Simulation summary

Q: What does HSE06+D3 give for Hf2TiSSe5 (space group P1)?
A: The lattice constant a is 3.654 Å, the lattice constant b is 7.221 Å, the lattice constant c is 8.893 Å, the density is 6.390 g/cm³, the mean distance to the nearest neighbour is 2.559 Å and the mean distance from Ti to its 6 nearest neighbours is 2.565 Å.

Task: estimate the r²SCAN result for Ca3Pd2Ag (space group P4/mmm).
Answer: lattice constant a 3.558 Å and lattice constant c 10.76 Å

Q: What does HSE06 give for Mg2Zn3S3Te2 (space group R3m)?
A: The lattice constant a is 4.126 Å and the lattice constant c is 50.14 Å.

Q: What does r²SCAN give for Sn substituting for C (site 3 of 3) in Ge3SiC4 (space group Cm) (1 in 16)?
A: The lattice constant a is 6.628 Å, the lattice constant b is 6.612 Å, the lattice constant c is 5.660 Å, the mean distance from the doped site to its nearest neighbour is 2.132 Å and the change in volume per atom is 6.429 %.

Task: estimate the PBEsol result for L21 ErAg2In.
Answer: lattice constant a 6.893 Å, density 10.10 g/cm³, mean distance to the nearest neighbour 2.985 Å and shortest distance between two atoms 2.985 Å
In the lab, ErAg2In (Fm-3m) shows a = 6.882 Å (diffraction).

Q: What does r²SCAN give for substitutional Cu on the Au site in Au3Ag7Zn (space group P3) (1 of 9 replaced)?
A: The lattice constant a is 5.696 Å, the lattice constant c is 6.937 Å, the mean distance from the doped site to its 10 nearest neighbours is 2.769 Å and the change in volume per atom is -0.998 %.

Q: What does r²SCAN give for Mo4As3P (space group Pm)?
A: The lattice constant a is 5.955 Å, the lattice constant b is 3.348 Å and the lattice constant c is 6.354 Å.

Task: estimate the r²SCAN+D3(BJ) result for substitutional I on the Se site (3-fold site) in α-bismuth selenide (1 of 21 replaced).
Answer: lattice constant a 4.187 Å, lattice constant c 29.45 Å, mean distance from the doped site to its 3 nearest neighbours 3.198 Å and change in volume per atom 2.336 %

Q: What does r²SCAN give for beta-rubidium silanide?
A: The lattice constant a is 4.943 Å, the lattice constant b is 5.514 Å, the lattice constant c is 7.107 Å, the density is 2.115 g/cm³, the mean distance to the nearest neighbour is 1.819 Å and the β of the conventional cell is 109.1 °.

Task: estimate the rVV10 result for substitutional Sb on the Sn site (site 2 of 2) in Ti2Sn3Se10 (space group P-1) (1 of 6 replaced).
Answer: lattice constant a 3.795 Å, lattice constant b 9.045 Å, lattice constant c 11.89 Å, mean distance from the doped site to its 6 nearest neighbours 2.826 Å and change in volume per atom 0.212 %

Q: What does r²SCAN give for substitutional S on the As site in Al6P5As (space group C222) (1 of 6 replaced)?
A: The lattice constant a is 5.505 Å, the lattice constant b is 16.52 Å, the lattice constant c is 5.489 Å, the mean distance from the doped site to its 4 nearest neighbours is 2.438 Å and the change in volume per atom is -0.583 %.

Task: estimate the r²SCAN result for substitutional Na on the K site in CsKMgPb (space group Ama2) (1 of 8 replaced).
Answer: lattice constant a 6.759 Å, lattice constant b 9.112 Å, lattice constant c 11.61 Å, mean distance from the doped site to its 15 nearest neighbours 4.223 Å and change in volume per atom -0.729 %

Task: estimate the r²SCAN result for Cu2O (space group Pn-3m).
Answer: lattice constant a 4.246 Å
In the lab, it shows a = 4.27 Å (cubic, 300 K).

Task: estimate the r²SCAN result for substitutional As on the Sn site in SnTe3 (space group P4/mmm) (1 of 8 replaced).
Answer: lattice constant a 4.467 Å, lattice constant c 6.417 Å, mean distance from the doped site to its 6 nearest neighbours 3.087 Å and change in volume per atom -1.317 %

Q: What does r²SCAN give for CrAuSe4 (space group P2/m)?
A: The lattice constant a is 5.088 Å, the lattice constant b is 3.715 Å and the lattice constant c is 7.201 Å.

Task: estimate the r²SCAN result for MgY8S4 (space group C2/m).
Answer: lattice constant a 18.64 Å, lattice constant b 3.875 Å and lattice constant c 13.18 Å